Simulation summary

- Ti5Ru in Cmmm, +3% uniaxial strain along [100], other dimensions held: TM density of states within about 0.2 eV of the Fermi level 1.235 states/eV per atom
- Zr<sub>2</sub>TiSi<sub>6</sub> in C222: vdW-DF2 density of states within about 0.2 eV of the Fermi level 0.503 states/eV per atom
- Ta<sub>5</sub>Ge in Cmmm, on the lattice of Ta5Sn: r²SCAN density of states within about 0.2 eV of the Fermi level 0.637 states/eV per atom
- SrMgZnGa<sub>2</sub> in I-4m2, +0.75% biaxial strain in the (110) plane: r2SCAN+SOC density of states within about 0.2 eV of the Fermi level 0.405 states/eV per atom, energy relative to the unstrained cell 0.780 meV/atom, mean in-plane stress, positive in tension 0.766 GPa
- Sn<sub>2</sub>AsS in R-3m: WC density of states within about 0.2 eV of the Fermi level 0.528 states/eV per atom
- SrMgZnAl in F-43m, at 1.5 GPa: HISS+SOC density of states within about 0.2 eV of the Fermi level 0.283 states/eV per atom, mean Fermi velocity 10.01 10⁵ m/s
- Cd2Zr2Zn in I4/mmm: HSE06 density of states within about 0.2 eV of the Fermi level 0.550 states/eV per atom
- MgGdCu2 in Fm-3m: PBEsol density of states within about 0.2 eV of the Fermi level 0.776 states/eV per atom, mean Fermi velocity 4.500 10⁵ m/s, spin polarisation near the Fermi level 0.06 %, shear modulus (Hill average) 21.77 GPa, Young's modulus (Hill average) 59.55 GPa, elastic constant C11 107.8 GPa
- BaAl in Imma: rev-vdW-DF2 density of states within about 0.2 eV of the Fermi level 0.641 states/eV per atom, mean Fermi velocity 4.946 10⁵ m/s
- Sc4SiGeS2 in I-4m2: r2SCAN+SOC density of states within about 0.2 eV of the Fermi level 0.169 states/eV per atom
- RuPt in P-3m1: r²SCAN density of states within about 0.2 eV of the Fermi level 1.227 states/eV per atom, mean Fermi velocity 4.116 10⁵ m/s, Drude plasma energy (mean over directions) 7.231 eV, Drude plasma energy (in the basal plane) 7.880 eV, Drude plasma energy (along c) 5.716 eV, resistivity times mean free path, ρλ (mean over directions) 5.162 10⁻¹⁶ Ω m²
- Mo in Im-3m, +3% uniaxial strain along [001], other dimensions held: AM05 density of states within about 0.2 eV of the Fermi level 0.638 states/eV per atom, mean Fermi velocity 7.704 10⁵ m/s, Drude plasma energy (mean over directions) 8.510 eV, Drude plasma energy (in the basal plane) 8.534 eV, Drude plasma energy (along c) 8.462 eV, resistivity times mean free path, ρλ (mean over directions) 6.117 10⁻¹⁶ Ω m² [experimental value: Mo (Im-3m): product of resistivity and mean free path = 7.7 10⁻¹⁶ Ω m² (film, 295 K, by Fuchs' model, Fuchs-Sondheimer fit of resistivity against thickness); unstrained Mo (Im-3m): plasma energy = 7.5 eV, plasma energy = 5.78 eV (from infrared Drude fit, optical)]